DFT-PBE gives a 2D sheet of Mn2P2Se5S (remark: not the ground state) a largest single-site spin moment (m_max) of 3.917 μ_B. DFT (r2SCAN) predicts that a neutral Zn vacancy in MgZnO2 (space group R-3m) (52-atom cell) has a largest single-site spin moment (m_max) of 0.108 μ_B. DFT-PBE gives germanium-site aluminum in Ge3Hf3N8 (space group P-6) (on 1 of 6 sublattice sites) a largest single-site spin moment (m_max) of 0.145 μ_B. DFT-PBEsol predicts that nickel germanate (space group Fd-3m) has a largest single-site spin moment (m_max) of 1.538 μ_B. Measurements on it find an ordered moment of 2.2 μB (spinel, for Ni, neutron diffraction). DFT-PBEsol predicts that iron-site nickel in ilmenite (TiFeO3) (on 1 of 8 sublattice sites) has a largest single-site spin moment (m_max) of 3.332 μ_B. DFT-PBE gives the (010) surface of RuCoCuAl3 (space group Amm2) (6.2 Å film) (remark: doubtful) a largest single-site spin moment (m_max) of 0.265 μ_B. DFT-PBEsol gives oxygen-site chlorine (site 5 of 5) in NbVO5 (niobium vanadium oxide) (space group Cc) (on 1 of 20 sublattice sites) (remark: doubtful) a largest single-site spin moment (m_max) of 0.451 μ_B. DFT (r2SCAN) gives a (110)-oriented surface of chromium tantalate (space group I41md) (thickness t = 9.3 Å) a largest single-site spin moment (m_max) of 2.374 μ_B. DFT-PBEsol gives cadmium-site manganese in cubic cadmium selenide (space group F-43m) (on 1 of 16 sublattice sites) a largest single-site spin moment (m_max) of 4.189 μ_B. DFT-PBEsol gives a neutral vacancy on the gallium sublattice (site 2 of 3) in Ga3AlN4 (gallium aluminum nitride) (space group Cm) (32-atom simulation cell) a largest single-site spin moment (m_max) of 0.514 μ_B. DFT-PBE predicts that lead-site indium in ScPb2TaO6 (scandium lead tantalum oxide) (space group Amm2) (on 1 of 6 sublattice sites) has a largest single-site spin moment (m_max) of 0.151 μ_B. DFT-PBEsol predicts that vanadium(II) fluoride (space group P42/mnm) has a largest single-site spin moment (m_max) of 2.213 μ_B. DFT-PBEsol predicts that a (110)-oriented surface of intermetallic MnAu4 (space group I4/m) (thickness t = 9.1 Å) (remark: doubtful: the result may have an error that comes from the set-up or the analysis) has a largest single-site spin moment (m_max) of 3.985 μ_B. DFT-PBE gives silicon-site manganese in Ge3Si (space group C2/m) (on 1 of 12 sublattice sites) a largest single-site spin moment (m_max) of 3.201 μ_B. optB88-vdW gives Ni23B6 (nickel boride) (space group Fm-3m) a largest single-site spin moment (m_max) of 0.379 μ_B. rev-vdW-DF2 gives BiI3-type vanadium(III) bromide a largest single-site spin moment (m_max) of 1.912 μ_B. DFT-PBEsol predicts that lead-site gallium in tetragonal lead titanate (12.5% Ga doping) (remark: doubtful) has a largest single-site spin moment (m_max) of 0.369 μ_B. DFT-PBEsol predicts that silver chromium disulfide (space group R3m) has a largest single-site spin moment (m_max) of 2.621 μ_B. As measured, it has an ordered moment of 2.66 μB (for Cr, 1.5 K, neutron powder diffraction). DFT-PBEsol predicts that a neutral vacancy on the tin sublattice in SnGeO4 (space group Cmmm) (24-atom simulation cell) has a largest single-site spin moment (m_max) of 0.645 μ_B. DFT-PBE predicts that molybdenum-site niobium in a sheet of zirconium molybdate (25% Nb doping) (remark: doubtful: the cells may differ in a second way, such as a distortion that only some of them made, so their differences needn't come from the stated change) has a largest single-site spin moment (m_max) of 0.592 μ_B. DFT (LDA) predicts that a 2D sheet of CdCl2-type cobalt chloride (space group R-3m) (N = 3 layers) has a largest single-site spin moment (m_max) of 2.406 μ_B. DFT (r2SCAN) predicts that oxygen-site nitrogen (next to 3 Ca and 3 Sr) in Sr2CaO3 (strontium calcium oxide) (space group P-3m1) (in-plane biaxial strain of -2.4%, (0001) orientation (pseudocubic {111}), 1-in-12 substitution) has a largest single-site spin moment (m_max) of 0.571 μ_B. DFT (LDA) predicts that a (001) film of GdSb (about 9 Å thick) has a largest single-site spin moment (m_max) of 6.781 μ_B. DFT-PBE predicts that a neutral vacancy on the gallium sublattice (site 2 of 2) in Sc3Ga2AlN6 (scandium gallium aluminum nitride) (space group Cm) (36-atom simulation cell) has a largest single-site spin moment (m_max) of 0.558 μ_B.